Computed values

crystal & space group & system & theory & computed minimum direct band gap [eV] & experiment \\
\hline
LaYTa2S8 & Cm & - & r2SCAN+rVV10 & 0.749 & - \\
yttrium niobate & P2/c & - & HSE06@PBE & 5.741 & YNbO4 (monoclinic fergusonite, C2/c): band gap 4.56 eV (powder, 300 K, diffuse reflectance) \\
hafnium titanate & Pc & -1.6% equibiaxial strain in (001) & DFT (PBE) & 3.097 & - \\
InGaPSb & Pmm2 & (001)-plane biaxial strain: -2.4%, cell clamped out of plane & TASK & 0.516 & - \\
SiGe & R$\bar{3}$m & +1.5% equibiaxial strain in (0001) & HSE06 hybrid DFT & 0.929 & - \\
MgPbO$_{2}$ & P4mm & - & HSE06@PBE & 2.927 & - \\
Mg$_{5}$Zn$_{2}$O$_{7}$ & C2/m & +3% equibiaxial strain in (100) & DFT (PBEsol) & 2.590 & - \\
ZnInAlO$_{4}$ & Imma & - & HSE06 hybrid DFT & 3.872 & - \\